Computed values

According to PBE, an isolated sheet of NbMoO$_{4}$ (ε$_{biax}$ = +1.2% in plane) has an electronic density of states near the Fermi level (within about 0.2 eV) of 0.324 states/eV per atom, a strain energy of 6.326 meV/atom and a mean in-plane 2D stress (positive = tensile) of 3.366 N/m.
At the PBEsol level, hcp Co shows an electronic density of states near the Fermi level (within about 0.2 eV) of 0.887 states/eV per atom, a spin polarization near the Fermi level of -64.59 % and a highest spin moment of any atom of 1.634 μ_B. In experiments on it, the ordered moment is 1.71 μB (powder, for Co).
At the WC level, KLaHfRuO$_{6}$ in No. 216 shows an electronic density of states near the Fermi level (within about 0.2 eV) of 0.290 states/eV per atom, a spin polarization near the Fermi level of -63.17 % and a highest spin moment of any atom of 1.214 μ_B.
According to LDA, WTa$_{3}$N$_{4}$ in No. 164 has an electronic density of states near the Fermi level (within about 0.2 eV) of 0.238 states/eV per atom.
According to LDA, CuSn$_{2}$ZnO$_{4}$ in No. 99 (P = 2 GPa) has an electronic density of states near the Fermi level (within about 0.2 eV) of 0.223 states/eV per atom.
According to r²SCAN, In$_{3}$GaSbBi$_{3}$ in No. 25 (remark: doubtful) has an electronic density of states near the Fermi level (within about 0.2 eV) of 0.293 states/eV per atom.
According to PBEsol, breithauptite (NiSb) (uniaxial strain ε = -2% along [0001]) has an electronic density of states near the Fermi level (within about 0.2 eV) of 0.530 states/eV per atom, an average electron speed at the Fermi level of 5.906 10⁵ m/s, a strain energy of 3.217 meV/atom and a σ (uniaxial, tension positive) of -2.928 GPa.
At the PBE+D3(BJ) level, ReVS₃Te in #156 shows an electronic density of states near the Fermi level (within about 0.2 eV) of 0.717 states/eV per atom, a spin polarization near the Fermi level of -28.10 % and a highest spin moment of any atom of 0.585 μ_B.
According to PBE, V3Fe3Sn2 in P-6m2 has an electronic density of states near the Fermi level (within about 0.2 eV) of 0.825 states/eV per atom, a spin polarization near the Fermi level of 11.75 % and a highest spin moment of any atom of 2.024 μ_B.
According to r²SCAN, Hf$_{2}$Ti$_{3}$B$_{2}$C$_{3}$ in No. 8 has an electronic density of states near the Fermi level (within about 0.2 eV) of 0.290 states/eV per atom.
At the LDA level, In2Ga2As3F3 in R3 (on the lattice of In2Ga2P3F3) shows an electronic density of states near the Fermi level (within about 0.2 eV) of 0.213 states/eV per atom.
According to PBE+D3(BJ), Cu$_{7}$In$_{3}$ in No. 5 (cell parameters taken from Ag$_{7}$In$_{3}$) has an electronic density of states near the Fermi level (within about 0.2 eV) of 0.346 states/eV per atom.
According to PBE+rVV10L, VPtS$_{4}$ in No. 10 has an electronic density of states near the Fermi level (within about 0.2 eV) of 0.434 states/eV per atom, a spin polarization near the Fermi level of 74.26 % and a highest spin moment of any atom of 1.141 μ_B.
At the AM05 level, ZrTiSi4 in Amm2 shows an electronic density of states near the Fermi level (within about 0.2 eV) of 0.232 states/eV per atom.
At the LDA level, TiPt2PdSi4 in Pm shows an electronic density of states near the Fermi level (within about 0.2 eV) of 0.578 states/eV per atom.
At the RPBE level, A15 Nb$_{3}$Ge shows an electronic density of states near the Fermi level (within about 0.2 eV) of 1.366 states/eV per atom.